DFT results

formula, space group, case, method, remark, result, observed
Cr2(SO4)3, R-3, -, rVV10, -, volume 12.6 A^3/atom, volume 12.30 Å³/atom (diffraction)
Rb5Li6B11O22, "C2, No. 5", -, B3LYP, -, E_f -2.57 eV per atom, -
Sr2CaWO6, "P2_1/c, No. 14", -, optB88-vdW, -, a-axis lattice constant 5.771 Å; b 5.895 Å; lattice parameter c 10.048 Å; crystallographic angle β 125.19 °, "a = 5.77, b = 5.854 Å (powder X-ray diffraction, on the paper's own axes)"
W10O29, "P2/m, No. 10", -, vdW-DF3-opt2, -, E_f -2.31 eV per atom, "formation enthalpy -16200 kJ/mol for W20O58, or -2.15 eV/atom (monoclinic)"
bismuth-I, -, -, vdW-DF3-opt2, -, B0 35 GPa, "bulk modulus 34.2 GPa (at 4.2 K, from ultrasonic wave velocities, on a single crystal)"
B2 cesium auride, -, -, PBE+D3, -, E_f -0.22 eV per atom, -
manganese orthosilicate (Mn2SiO4), "Pnma, No. 62", -, revTPSS, in its own antiferromagnetic order, net magnetization 0.00 μ_B/atom, -
wurtzite GaN, P63mc, -, r2SCAN, "of the electrons alone, at long wavelengths", refr. index 2.33; Δn 0.0345, "refractive index 2.3 (wurtzite, at 1550 nm)"
K2CuIn3Se6, "C2/c, No. 15", -, HSE06+D3, it relaxed far from the starting structure, a-axis lattice constant 11.351 Å; b 11.357 Å; lattice parameter c 20.954 Å; crystallographic angle β 100.94 °, -
LaTi2Al20, "Fd-3m, No. 227", -, PBE+D3, -, vL 7.43 km/s; transverse sound velocity 4.54 km/s; θD 582 K, -
body-centered cubic niobium, -, -, rev-vdW-DF2, -, shear modulus of a randomly oriented polycrystal 23.8 GPa; Young's modulus (isotropic average) 68.5 GPa; isotropic Poisson ratio ν 0.436; C11 248 GPa; C12 142 GPa; C13 142 GPa, "shear modulus 37.6 GPa (bcc), Young's modulus 104 GPa (298 K, dynamic impact), Poisson's ratio 0.397 (bcc, 298 K), C11 246.5 GPa (bcc, single crystal, 300 K, adiabatic), C12 134 GPa (cubic, single crystal, 298 K)"
BiSeI, Pnma, on the r2SCAN+rVV10 structure, LC-ωPBE, -, theoretical direct band gap 6.48 eV, "BiSeI (Pnma): smallest direct gap 1.39 eV (film, room-temperature photoluminescence peak)"
CsBi4Te6, C2/m, -, revTPSS, -, a-axis lattice constant 51.942 Å; b 4.390 Å; lattice parameter c 14.641 Å; crystallographic angle β 101.35 °, "a = 51.92, b = 4.402, c = 14.512 Å (single crystal, 293 K, single-crystal X-ray diffraction, on the paper's own axes)"
bismuth copper oxyselenide (BiCuOSe), "P4/nmm, No. 129", -, rVV10, -, C33 89.1 GPa; C44 20.4 GPa; C66 35.5 GPa, -
rocksalt lithium iodide, -, -, LAK, -, a-axis lattice constant 6.106 Å, a = 6.04 Å
zinc gallate spinel, -, -, PBE+D3, -, volume 10.6 A^3/atom, -
thallium cadmium sulfate (Tl2Cd2(SO4)3), "P2_13, No. 198", -, r2SCAN+D3, D3 may have made this false, B0 31 GPa, -
A15 Nb3Ge, Pm-3n, -, revTPSS, -, a-axis lattice constant 5.114 Å, "a = 5.177 Å (Cr3Si type, Nb-rich limit of homogeneity range)"
monoclinic gallium telluride, "C2/m, No. 12", -, r2SCAN0, -, static relative permittivity 8.8, static permittivity 9.7 (along c)
Mg3Al2Si3O12, Ia-3d, -, HSE06+D3, -, theoretical direct band gap 7.35 eV, "band gap 8.7 eV (pyrope, 300 K, normal-incidence specular reflectance)"
2H-MoSe2, P63/mmc, -, HSE06, "of the electrons alone, at long wavelengths", refr. index 3.25; Δn 1.66, "refractive index 4.22, size of the birefringence 1.44 (layered, uniaxial, at 1550 nm, optically negative, spectroscopic ellipsometry)"
rock-salt RbF, Fm-3m, -, r2SCAN+D4, -, a-axis lattice constant 5.623 Å, a = 5.64 Å (298 K)
alpha-lanthanum sulfide, -, -, revPBE, -, theoretical band gap Eg 1.15 eV, La2S3 (phase not stated): band gap 2.8 eV
ErBiW2O9, "Pnma, No. 62", -, "HSE06, corrected for spin-orbit coupling", -, E_f -2.28 eV per atom, -